Formula	Space group	System	Theory	Result	experimental value
Sc2MgGa2	P4/mbm	-	r2SCAN meta-GGA	heat of formation -0.57 eV per atom	-
LuNiO3	R3	-	r2SCAN+U	maximum local moment m_max 1.48 μ_B; J_s 0.22 T; energy change from FM to the most stable non-FM ordering 27 meV per magnetic atom	LuNiO3 (monoclinic P21/n, P21/c): ordered moment = 1.4 μB (for Ni, larger-moment Ni site, charge-ordered)
CsMnF3	R-3m	-	r2SCAN meta-GGA	heat of formation -2.97 eV per atom	-
Mn7F18	R-3	-	r2SCAN+U+rVV10	volume 12.9 Å³ per atom	-
2H-NbS2	-	-	optB86b-vdW	magnetic moment per atom 0.00 μ_B/atom	-
demicheleite-(Cl) (BiSCl)	-	-	HSEsol	theoretical min. direct gap 2.68 eV; crystal density 5.92 g cm⁻³; decomposition energy ΔE_d (compound minus competing phases) -33 meV atom⁻¹	band gap = 1.89 eV (experimental value quoted from Springer Materials), density = 6.04 g/cm³ (298 K, X-ray)
SrMnO3	C222_1	-	DFT (PBEsol)	crystal density 5.59 g cm⁻³	-
CoRuO4	Cmmm	-	r2SCAN meta-GGA	magnetic moment per atom 0.00 μ_B/atom	-
LuCo5Pt4	I4/mmm	-	r2SCAN meta-GGA	decomposition energy ΔE_d (compound minus competing phases) 43 meV atom⁻¹; D(E_F) 0.51 per eV per atom	-
EuTiN2	Pmmn	-	r2SCAN meta-GGA	shear modulus of elasticity 61 GPa; E 158 GPa	-
BaSbO2Cl	Cmcm	-	optB86b-vdW	heat of formation -2.29 eV per atom	-
GdVO4	I4_1/a	-	r2SCAN+U	heat of formation -3.16 eV per atom	-
V2W	P-3m1	-	r2SCAN meta-GGA	heat of formation -0.06 eV per atom	-
TlFe(CO3)2	R-3	-	r2SCAN meta-GGA	theoretical E_g 1.72 eV	-
PbThO3	C2/m	treated as non-magnetic	r2SCAN+rVV10	volume 17.1 Å³ per atom	-
chalcopyrite CuAlTe2	-	-	DD-RSH-CAM with spin-orbit coupling	theoretical E_g 2.35 eV	band gap = 2.06 eV (approximate)